Li3H2F (P-3m1) by DFT (r2SCAN) => hole mass (harmonic mean over directions) 1.192 m_e
Al2In2PAs3 (C2/m) by PET-OMat-S (machine-learned potential) => volume 21 Å³ per atom
TaNbCo2Si2 (P-4m2), ε_biax = -1.5% in the (001) plane by DD-r2SCANH+SOC (remark: doubtful: the step to a band edge, which was taken from another method's bands, may not hold here) => calculated band gap 1.3 eV
LiTiRhPb (F-43m) by rSCAN => hole mass (harmonic mean over directions) 0.862 m_e
LaPd5Sn2 (I4/mmm) by LAK (remark: doubtful: it includes the strain energy of another functional's geometry) => energy of mixing from Pd3Sn and La3Sn in the Pm-3m structure -73.92 meV/atom
ZrTaRh2 (P4/mmm) by HISS (remark: without LO-TO splitting) => highest zone-center phonon 189 cm⁻¹
Y4Sb2S3 (P-3m1) by r2SCAN+D3(BJ) => formation energy -1.9 eV per atom
TiAlRu2 (C2/m) by WC => calculated band gap 0.0 eV
Sr2As2O2Te3 (C2/m) by DFT-PBEsol (remark: doubtful) => mean electronic relative permittivity 19.24, long-wavelength refractive index (mean over directions) 4.387
NiCu2Sn2 (P-6m2), applied [1-100]–[0001] shear of +2.4% by DFT-PBEsol => density of states within about 0.2 eV of the Fermi level 0.265 states/eV per atom, energy relative to the unstrained cell 1.364 meV/atom, shear stress 1.105 GPa
Hf3ZrCN3 (Pmmm) by AM05 => density of states within about 0.2 eV of the Fermi level 0.301 states/eV per atom
MgCu2HfTe4 (I-42m) by evGW@r2SCAN => calculated band gap 1.8 eV
Y3Sc2InN6 (C2/m) by DFT (r2SCAN) (remark: doubtful) => electron effective mass 0.35 electron masses
ordered Hf0.75Zr0.25 (Pmm2) by SOGGA => formation energy 0.0 eV per atom
hexagonal close-packed Ni by EAM (force field) => volume 11 Å³ per atom; vs expt.: Ni (Fm-3m): volume = 10.94 Å³/atom (293 K, diffraction)
NaLi2AgI4 (I-42m) by MACE-MPA-0 (machine-learned potential) => elastic constant C44 4.14 GPa, Poisson's ratio (Hill average) 0.414, longitudinal speed of sound in a polycrystal 2.270 km/s, transverse speed of sound in a polycrystal 0.869 km/s, elastic Debye temperature 87.69 K
V3Cr2W7 (Immm), +2.4% biaxial strain in the (100) plane by hybrid DFT (HSE06) => calculated band gap 0.0 eV
NaAlI4 (I-4) by hybrid DFT (HSE06) => elastic constant C33 4.44 GPa, elastic constant C44 1.59 GPa, Poisson's ratio (Hill average) 0.354, longitudinal speed of sound in a polycrystal 1.193 km/s, transverse speed of sound in a polycrystal 0.567 km/s, elastic Debye temperature 51.49 K
Fe2Pd (Fd-3m) by DFT (r2SCAN) => magnetic moment 2.0 μB per atom
TiPdGe (P-62m) by HSE03 => density of states within about 0.2 eV of the Fermi level 0.272 states/eV per atom
TiNbMoZn (P4mm), under uniaxial strain of -2% in the [001] direction by hybrid DFT (HSE06) => density of states within about 0.2 eV of the Fermi level 0.620 states/eV per atom, mean Fermi velocity 3.603 10⁵ m/s, energy relative to the unstrained cell 3.213 meV/atom, uniaxial stress, positive in tension -3.506 GPa
Cd2Hg3S2Te3 (R3m) by DFT-PBEsol => lowest optical phonon at the zone centre (negative if imaginary) 16.57 cm⁻¹
CdMg6S7 (R3m) by hybrid DFT (HSE06) => calculated smallest direct gap 3.402 eV, hole mass (harmonic mean over directions) 0.658 m_e
Ca3SeSiC2 (Cmmm) by DFT-PBEsol => volume 25 Å³ per atom